First-principles data

crystal  space group  case  functional  remark  result  experiment
Ge5SiN8  I-4  -  revPBE+D3(BJ)  -  calculated max. energy gap near E_F 2.291 eV; calculated HOMO-LUMO gap 2.291 eV  -
WRu2Zr3Si3  Amm2  -  DFT (r2SCAN)  doubtful: it includes the strain energy of another functional's geometry  formation enthalpy -0.88 eV atom⁻¹  -
Li2GeO3 (lithium metagermanate)  Cmc2_1  (100) face, 14.4 Å film  WC  -  ionisation energy 6.05 eV  -
BiSbSe2Te  R3m  -  HSE06@PBE  -  calculated band gap 0.69 eV  BiSbSe2Te (tetradymite solid solution, R-3m): band gap 0.3 eV (77 K, scanning tunneling spectroscopy)
AlGaYN3  Cc  -  r2SCAN+D3(BJ)-ATM  -  formation enthalpy -1.36 eV atom⁻¹  -
4H-Ag  P63/mmc  (0001) surface, 16.9 Å film  DFT (PBE)  -  surface energy γ 0.72 J m-2  Ag (Fm-3m): mean surface energy 1.14 J/m² (crystal-vapour)
phenacite-type germanium nitride  -  neutral nitrogen vacancy (site 1 of 2), 28-atom cell, Ge-rich  MACE-MPA-0 (machine-learned potential)  -  formation energy 1.75 eV  -
In4Sb3P  P-43m  -  PET-OMat-S+D3(BJ) (machine-learned potential)  -  atomic volume 32.6 A^3/atom  -
VGe2Sb  R3m  -  PET-MAD-S 1.6 (machine-learned potential)  -  frequency of the lowest Γ-point optical mode (negative values denote imaginary frequencies) 79.43 cm^-1  -
GaNaTe2(101) slab  I4/mcm  15.5 Å film  DFT (PBEsol)  -  ionisation energy 4.89 eV  -
Al4Ga2P2Sb3As  P1  -  DFT (r2SCAN)  -  atomic volume 24.9 A^3/atom  -
W2MoGeSi5  Cm  (010) surface, 4.5 Å film  DFT (r2SCAN)  -  work function Φ 4.53 eV  -
Na6O2ClI  P4/mmm  -  MACE-MPA-0 (machine-learned potential)  -  atomic volume 20.7 A^3/atom  -
SnSSe  P3m1  sheet, 4 layers  HSE06@PBE  doubtful  ionisation energy 6.67 eV  -
Cd2LaCa  -  thin film exposing the (110) face, about 11 Å thick  DFT (PBE)  -  electronic density of states near the Fermi level (within about 0.2 eV) 0.763 states/eV per atom  -
CuI (copper(I) iodide)  P3m1  atomically thin sheet, 1 layer  hybrid DFT (HSE06)  -  ionisation energy 5.60 eV  CuI (F-43m): ionisation energy 5.2 eV
InFe2Sb(100) slab  P2_1  5.0 Å film  DFT (PBE)  doubtful: it includes the strain energy of another functional's geometry  surface energy γ 0.38 J m-2  -
wurtzite cadmium selenide(11-20) slab  P6_3mc  4.3 Å film  PET-OMAD-S (machine-learned potential)  -  surface energy γ 0.28 J m-2  -
LiCoAs  P4/nmm  (001) surface, 18.2 Å film  SevenNet-0 (machine-learned potential)  -  surface energy γ 0.33 J m-2  -
Ti2Hf(100) slab  C2/m  4.8 Å film  DFT (r2SCAN)  -  electronic density of states near the Fermi level (within about 0.2 eV) 1.590 states/eV per atom  -
TiHf3N4  P-1  molybdenum substituting for hafnium (site 2 of 2), under +1.5% of biaxial strain in the (010) plane ({110} on the underlying cubic axes), 1 in 12  revPBE  -  electronic density of states near the Fermi level (within about 0.4 eV) 0.381 states/eV per atom  -
Ca4Sb2Se(11-20) slab  P-6m2  5.0 Å film  DFT (PBE)  -  ionisation energy 2.59 eV  -
PbSn3Te4  Pm-3m  -  DFT (PBE)  -  atomic volume 33.5 A^3/atom  -
CuAu-ordered GaInSb2  -  neutral gallium vacancy, 32-atom cell, from the pure elements  DFT (PBE)  -  formation energy 2.17 eV  -